DFT results

compound, space group, case, lab value, theory, atomic volume [A^3/atom]
K3MnCl5, "I4/mcm, no. 140", -, -, DFT-r2SCAN, 28
LiCuZnHfS4, "P222, no. 16", uniaxially strained by -1% along [010], -, DFT-HSE06, 21
C2H6O6, "P21/c, no. 14", at a pressure of 6 GPa, C2H6O6 (P21/c) at ambient pressure: volume 8.83 Å³/atom (diffraction), PET-MAD-S 1.6+D3(BJ) (machine-learned potential), 7
TlTe, "I4/mcm, no. 140", -, TlTe (P42/nmc): volume 31.97 Å³/atom (diffraction), DFT-r2SCAN, 34
C28H24N2O4Te4, "P-1, no. 2", -, -, r2SCAN+D3(BJ), 11
Pb6Cd2TeSSe6, "I4mm, no. 107", -, -, DFT-r2SCAN, 28
Ca4HfPtO8, "P2/m, no. 10", -1.5% biaxial strain parallel to (010), -, DFT-r2SCAN, 13
Sr2TeSeV4O16, C2/m, at 1.5 GPa, -, SevenNet-0 (machine-learned potential), 15
SnBi2ZrO6, "R3, no. 146", -, -, DFT-PBEsol, 15
Pb2SeS, "P4/mmm, no. 123", +0.75% biaxial strain parallel to (001), -, DFT-PBEsol, 27
Sr2PtNiO6, "R-3, no. 148", -1.5% biaxial strain parallel to (11-20), -, DFT-PBEsol, 11
ScZr2Au3Al3, "Amm2, no. 38", -1% biaxial strain parallel to (001), -, DFT-HSE06, 18
Zr2MoAg, P4/mmm, -, -, DFT (LDA), 18
CuPt-ordered Ga2PAs, -, at a pressure of 1.5 GPa, -, DFT (LDA), 21
BaCaMg4P4, "Cmme, no. 67", -, -, PET-MAD-S 1.6 (machine-learned potential), 23
Sc5InN6, P4/mmm, -, -, DFT-r2SCAN, 12